Formula, Symmetry, Theory, Cell volume per atom [A^3/atom], observed
ZrMoN, "P4/nmm, No. 129", r2SCAN, 13.5, -
Ca₃InV₄(PO₄)₈, "Cm, No. 8", r2SCAN+U, 11.8, -
scheelite-type BaMoO₄, "I4₁/a, No. 88", r2SCAN+U+rVV10, 16.5, "volume 16.67 Å³/atom (298 K, diffraction)"
CuC₆O₂NH₄, "Fdd2, No. 43", r2SCAN+rVV10, 10.4, "volume 11.05 Å³/atom (296 K, diffraction)"
Ca₃Sn, "Pm-3m, No. 221", r2SCAN, 31.2, -
CoRu₃Sn, "Cm, No. 8", r2SCAN, 14.4, -
MgZrN2, R-3m, HSE06, 11.4, -
ScPuO₄, "R-3m, No. 166", r2SCAN, 11.6, -